Calculated properties

Compound & Symmetry & Functional & Elastic stiffness coefficient c33 [GPa] & Elastic stiffness coefficient c44 [GPa] & Elastic stiffness coefficient c66 [GPa] & experiment \\
\hline
cubic Mg₂Sn & - & vdW-DF3-opt2 & 74.3 & 32.6 & 32.6 & C44 36.6 GPa (sound velocities) \\
Pb₅Ge₃O₁₁ & P3 & HSEsol & 83.2 & 20.5 & 21.8 & C33 94.2 GPa (298 K, ultrasonic), C44 22.4 GPa (298 K, ultrasonic pulse superposition), C66 21.3 GPa (298 K, ultrasonic pulse superposition) \\
ZnTe & - & PBE+D3 & 68.5 & 31.3 & 31.3 & C44 31.2 GPa (300 K) \\
C15 ZrFe2 & Fd-3m & PBE+D3 & 243 & 88.2 & 88.2 & - \\